Computed values

Task: estimate the LDA result for Ba3TaNbO8 in R3m (remark: doubtful: it includes the strain energy of another functional's geometry).
Answer: formation energy per atom -3.2 eV/atom

Q: What does PET-OMat-S (machine-learned potential) give for a sheet of ZnCo3Br8?
A: The formation energy per atom is -0.6 eV/atom.

Task: estimate the SevenNet-l3i5 (machine-learned potential) result for MgHf2O5 in Cmcm.
Answer: formation energy per atom -3.3 eV/atom

Experimentally, BaO (Fm-3m) has a formation enthalpy of -558.1 kJ/mol, or -2.892 eV/atom (cubic, 293 K).
Task: estimate the r2SCAN+D3(BJ) result for rock-salt BaO in Fm-3m (remark: doubtful: it includes the strain energy of another functional's geometry).
Answer: formation energy per atom -2.8 eV/atom

Q: What does r²SCAN give for Nb2CO in P-62m (remark: doubtful: it includes the strain energy of another functional's geometry)?
A: The formation energy per atom is -1.3 eV/atom.

Task: estimate the PET-OMat-S (machine-learned potential) result for ordered FeSn0.5Ge0.5 in P-6m2.
Answer: formation energy per atom 0.0 eV/atom

Q: What does r²SCAN give for LaGe2NbO8 in I-4m2?
A: The formation energy per atom is -2.5 eV/atom.

Task: estimate the GGA-PBE result for ordered Sn0.6Si0.2Ge0.2 in Pm (remark: doubtful: it includes the strain energy of another functional's geometry).
Answer: formation energy per atom 0.1 eV/atom

Task: estimate the GGA-PBEsol result for L12 NbZn3 in Pm-3m (remark: doubtful: it includes the strain energy of another functional's geometry).
Answer: formation energy per atom -0.2 eV/atom

Q: What does PET-MAD-S 1.6 (machine-learned potential) give for L12 AgPt3 in Pm-3m?
A: The formation energy per atom is 0.0 eV/atom.

Task: estimate the GGA-PBE result for a sheet of HfZrSn2Se8 (remark: doubtful: it includes the strain energy of another functional's geometry).
Answer: formation energy per atom -0.8 eV/atom

Q: What does LDA give for GeSiCSn in P3m1 (remark: doubtful: it includes the strain energy of another functional's geometry)?
A: The formation energy per atom is 0.4 eV/atom.

Q: What does GGA-PBE give for HfNb5N6 in P-6m2?
A: The formation energy per atom is -1.2 eV/atom.

Task: estimate the GGA-PBEsol result for SnC in P63mc.
Answer: formation energy per atom 0.7 eV/atom

Task: estimate the r2SCAN+rVV10 result for a sheet of Mo3ReS8 in Cm (layer count 1) (remark: doubtful: it includes the strain energy of another functional's geometry).
Answer: formation energy per atom -0.8 eV/atom

Task: estimate the r²SCAN result for Cd3SSe2 in R3.
Answer: formation energy per atom -0.8 eV/atom

Task: estimate the r²SCAN result for monoclinic CoGe (remark: doubtful: it includes the strain energy of another functional's geometry).
Answer: formation energy per atom -0.1 eV/atom

Q: What does MACE-MPA-0 (machine-learned potential) give for CdHgIr2O6 in Amm2?
A: The formation energy per atom is -0.8 eV/atom.

Q: What does GGA-PBE give for Ru3Co4 in C2/m (remark: doubtful: it includes the strain energy of another functional's geometry)?
A: The formation energy per atom is 0.2 eV/atom.

Q: What does GGA-PBEsol give for TiSn3S4TeSe3 in Cm?
A: The formation energy per atom is -0.5 eV/atom.

Task: estimate the r2SCAN+rVV10 result for VSnSe4 in C2/m (remark: doubtful: it includes the strain energy of another functional's geometry).
Answer: formation energy per atom -0.6 eV/atom

Q: What does r²SCAN give for W6Mo in C2/m (remark: doubtful: it includes the strain energy of another functional's geometry)?
A: The formation energy per atom is 0.0 eV/atom.

Q: What does LDA give for a sheet of TiSSe in P-3m1 (layer count 1) (remark: doubtful: it includes the strain energy of another functional's geometry)?
A: The formation energy per atom is -1.1 eV/atom.

In experiments on Ti2N (P42/mnm), the formation enthalpy is -397.4 kJ/mol (handbook value quoted as experimental).
Q: What does GGA-PBEsol give for δ′-Ti2N?
A: The formation energy per atom is -1.5 eV/atom.

Q: What does r2SCAN+D3(BJ)-ATM give for AlGa3N2P2 in P3m1?
A: The formation energy per atom is -0.4 eV/atom.

Task: estimate the vdW-DF2 result for TiGeSi in C2/c (remark: doubtful: it includes the strain energy of another functional's geometry).
Answer: formation energy per atom 0.0 eV/atom

Q: What does r²SCAN give for Sc2AlInSi4O14 in C2?
A: The formation energy per atom is -3.1 eV/atom.

Task: estimate the LDA result for ordered TaSe0.5S1.5 in P3m1 (remark: doubtful: it includes the strain energy of another functional's geometry).
Answer: formation energy per atom -1.1 eV/atom

Task: estimate the GGA-PBEsol result for InAlAsP in Cm.
Answer: formation energy per atom -0.3 eV/atom

Task: estimate the GGA-PBE result for NiCu2 in Fm-3m.
Answer: formation energy per atom 0.4 eV/atom

Q: What does GGA-PBEsol give for NiPdSi2 in P21?
A: The formation energy per atom is -0.4 eV/atom.

Task: estimate the PET-OMat-S (machine-learned potential) result for FeCoPt2 in Pmmm.
Answer: formation energy per atom -0.2 eV/atom